formula	space group	case	functional	remark	result	lab value
vacancy-ordered double perovskite cesium hexachlorostannate	-	-	DFT (r2SCAN)	-	lattice constant a 10.48 Å	a = 10.355 Å (powder, diffraction)
AlGa3PAs2Sb	Cm	-	GFN1-xTB (tight binding)	-	longitudinal speed of sound in a polycrystal 4.578 km/s; transverse speed of sound in a polycrystal 2.410 km/s; elastic Debye temperature 277.6 K	-
Sb2Te3	R-3m	sheet, 3 layers	PBE+D3(BJ)	-	cleavage energy 0.47 J/m²	-
trigonal Ga$_2$AlP$_3$ (11$\bar{2}$0) surface	#156	3.8 Å film	DFT (LDA)	-	ionization potential 5.87 eV	-
trigonal Sn$_2$PtS$_4$Se$_2$	#156	-	PET-OMat-S+D3(BJ) (machine-learned potential)	-	elastic constant C44 15.19 GPa	-
Zn2Ti3O8	R-3m	neutral O vacancy (4-fold site), 26-atom cell, from the pure elements	DFT-PBEsol	-	defect formation energy 5.60 eV	-
tetragonal ordered HgSe$_{0.5}$S$_{0.5}$	#115	neutral Hg antisite on the Se site (Hg$_{\mathrm{Se}}$), 32-atom cell, from the pure elements	LAK	doubtful: it includes the strain energy of another functional's geometry	defect formation energy 1.65 eV	-
CsCl-type IrAl (110) surface	-	14.8 Å film	PET-OMAD-S (machine-learned potential)	-	surface energy 2.05 J/m²	-